crystal & symmetry & case & method & remark & result & measured \\
\hline
Zr2AlSiGe & Imm2 & - & PET-OMat-S (machine-learned potential) & - & compression modulus 119 GPa & - \\
monteponite (cadmium oxide) & - & - & DFT (r2SCAN) & doubtful: the gap is so narrow that the bands may be crossed or inverted & calculated Eg 0.04 eV & optical gap = 2.2 eV \\
Ca2MgSe3 & P-3m1 & - & DFT (r2SCAN) & without LO-TO splitting & maximum zone-center phonon frequency (no LO-TO splitting) 290 cm⁻¹ & - \\
NaAlSbH & P63mc & lattice fixed to that of NaAlAsH & DFT (r2SCAN) & - & lowest optical-branch frequency at the BZ center (negative for an imaginary mode) 60.63 cm⁻¹ & - \\
ordered AlP0.8Sb0.2 & Imm2 & lattice fixed to that of Ga5P4Sb & DFT (r2SCAN) & - & lowest optical-branch frequency at the BZ center (negative for an imaginary mode) 74.79 cm⁻¹ & - \\
In3PAs2 & I-4m2 & - & hybrid DFT (HSE06) & - & calculated Eg^dir 0.672 eV & In3PAs2 (alloy, F-43m): band gap = 0.7 eV (0 K, transmission edge and photoluminescence) \\
TaTi2N3 & R32 & - & DFT (r2SCAN) & - & formation energy from the elements -1.48 eV/atom & - \\
BaCuSi2P3 & P21/m & - & AM05 & - & volume 21.0 Å3/atom & - \\
Sc5Co4Ni & P4/mmm & uniaxial strain ε = +2.4% along [100] & HISS & - & total magnetic moment per atom 0.17 μB/atom & - \\
Sc2S & P-3m1 & - & DFT (PBEsol) & - & average DOS within approximately ±0.2 eV of the Fermi level 0.953 states/eV per atom; mean carrier speed at the Fermi energy 2.222 10⁵ m/s & - \\
CaAgGaTe3 & Cm & - & DFT (r2SCAN) & doubtful & hole eff. mass (directional harmonic avg.) 0.534 m₀ & - \\
Ti2ZrVGe2 & P-4m2 & biaxially strained by -0.5% in the (001) plane & DFT (r2SCAN) & without LO-TO splitting & maximum zone-center phonon frequency (no LO-TO splitting) 333 cm⁻¹ & - \\
ordered Sn0.375Si0.125Ge0.5 & Cm & uniaxial strain ε = -3% along [001] & PET-OMat-S (machine-learned potential) & - & strain energy 5.509 meV atom⁻¹; uniaxial stress σ (positive in tension) -2.038 GPa & - \\
ordered Sn0.125Ge0.125Si0.75 & P-42m & +2.4% biaxial strain in (001), no Poisson relaxation & r2SCANh & - & calculated Eg^dir 0.842 eV & - \\
In2TeS4 & C2/m & biaxially strained by -1.5% in the (001) plane & MACE-MPA-0+D3(BJ) (machine-learned potential) & - & strain energy 2.084 meV atom⁻¹; average of the two in-plane principal stresses (tension taken as positive) -0.862 GPa & - \\
Ga3NAs2 & P3m1 & biaxially strained by -1.2% in the (10-10) plane & rev-vdW-DF2 & - & average DOS within approximately ±0.2 eV of the Fermi level 0.088 states/eV per atom & - \\
ditungsten nitride (W2N) & P63/mmc & +1.6% biaxial strain in (0001), no Poisson relaxation & hybrid DFT (HSE06) & - & lowest optical-branch frequency at the BZ center (negative for an imaginary mode) 38.13 cm⁻¹ & - \\
NaAlHfO4 & I-4 & lattice fixed to that of NaAlVO4 & HSEsol & - & calculated Eg 6.04 eV & - \\
cobalt phosphosulfide (CoPS) & Pmn21 & uniaxial strain ε = -1% along [100] & MS-PBEl & - & calculated Eg 0.52 eV & unstrained CoPS (pyrite-type derivative, tetragonal): band gap = 0.4 eV (298 K) \\
copper metasilicate (CuSiO3) & Pmma & biaxially strained by -0.5% in the (001) plane & r2SCAN+D3(BJ) & not the ground state & a-axis lattice constant 8.556 angstrom; length of lattice vector b 2.815 angstrom; lattice parameter c 4.652 angstrom; density 4.139 g/cc; mean NN distance 1.682 angstrom; shortest O–neighbor distance in the first coordination shell 1.615 angstrom & CuSiO3 (orthorhombic, CuGeO3 type, Pmma): a = 8.774, b = 2.833, c = 4.636 Å (powder, standard setting, X-ray diffraction, on the paper's own axes) \\
MgHf3C & Pm-3m & - & PET-MAD-S 1.6 (machine-learned potential) & - & longitudinal sound velocity vl (polycrystalline) 4.780 km s⁻¹; vt (polycrystal) 2.876 km s⁻¹; Debye temperature derived from elastic moduli 358.0 K & - \\
BaIrNiCu & R3m & - & HISS & - & calculated Eg 0.00 eV & - \\
HfZr2MoN4 & P-6m2 & - & DFT (r2SCAN) & - & formation energy from the elements -1.41 eV/atom & - \\
Ir2Si & P-62m & - & DFT (r2SCAN) & - & density 16.43 g/cc; mean NN distance 2.355 angstrom; a-axis lattice constant 6.177 angstrom; lattice parameter c 3.786 angstrom; avg. 1NN shell distance (Ir site) 2.659 angstrom & Ir2Si (Pnma): density = 17.066 g/cm³ (X-ray) \\